Computed values

Compound  Space group  System  Functional  Remark  ΔEf [eV per atom]  measured
Ni3Sb4  #12  -  PET-OMat-S (machine-learned potential)  -  -0.1  -
1T-SnSe2  -  -  r2SCAN+D3(BJ)  doubtful: it includes the strain energy of another functional's geometry  -0.4  formation enthalpy -120 kJ/mol (298 K, thermochemical tables)
FePdSn4  #97  -  DFT-PBE  doubtful: it includes the strain energy of another functional's geometry  -0.1  -
GeSe2  #43  -  PBEsol+D3(BJ)  doubtful: it includes the strain energy of another functional's geometry  -0.2  GeSe2 (P21/c): formation enthalpy -102 kJ/mol (by combustion calorimetry in fluorine)
RbAgIn2Br8  #2  -  PBEsol+D3(BJ)  -  -1.2  -
sulvanite-type Cu3TaS4  -  -  MACE-MPA-0 (machine-learned potential)  -  -0.6  -
Cu3VSe3S  #160  -  DFT (LDA)  doubtful: it includes the strain energy of another functional's geometry  -0.5  -
quartz-type AlAsO4  -  -  DFT-PBEsol  -  -2.0  formation enthalpy -1431.1 kJ/mol (298.15 K)
YSc3O6  #146  -  DFT (LDA)  doubtful: it includes the strain energy of another functional's geometry  -3.9  -
Ta2W  P4/mmm  -  MACE-MPA-0 (machine-learned potential)  -  -0.1  -
VTaC2  #166  -  DFT (LDA)  -  -0.6  -
In2Hf2O7  #12  -  revTPSS  doubtful: it includes the strain energy of another functional's geometry  -2.5  -
HfZrTiSiO8  Imm2  -  DFT-PBE  doubtful: it includes the strain energy of another functional's geometry  -3.0  -
Si2As2O  #36  -  DFT-PBE  doubtful: it includes the strain energy of another functional's geometry  -0.6  -
CuSnO2  #99  isolated sheet, 1L nanosheet  SevenNet-l3i5 (machine-learned potential)  doubtful: it includes the strain energy of another functional's geometry  -0.8  -
W2Mo2S7Se  #6  isolated sheet, 1L nanosheet  PET-OMAD-S+D3(BJ) (machine-learned potential)  -  -0.9  -
Sb3GaSeS3Te2  #8  -  DFT (LDA)  doubtful: it includes the strain energy of another functional's geometry  -0.3  -
SnMoS2Se2  #6  -  DFT-PBEsol  doubtful: it includes the strain energy of another functional's geometry  -0.3  -
BiSbS2I2  #31  isolated sheet, 1L nanosheet  PBE+D3(BJ)  -  -0.5  -
Ba2YInSe5  #36  -  DFT-PBEsol  -  -1.6  -
Sr2TiSnO6  #225  -  SevenNet-0 (machine-learned potential)  -  -2.7  -
MgCd2Zn2CoO6  Cm  -  DFT-PBE  -  -1.3  -
AgO  #131  -  DFT-PBEsol  doubtful  -0.2  AgO (P21/c): formation enthalpy -12 kJ/mol, or -0.063 eV per atom (at 298 K)
In3AsSbP  #36  -  PET-OMat-S (machine-learned potential)  -  0.0  -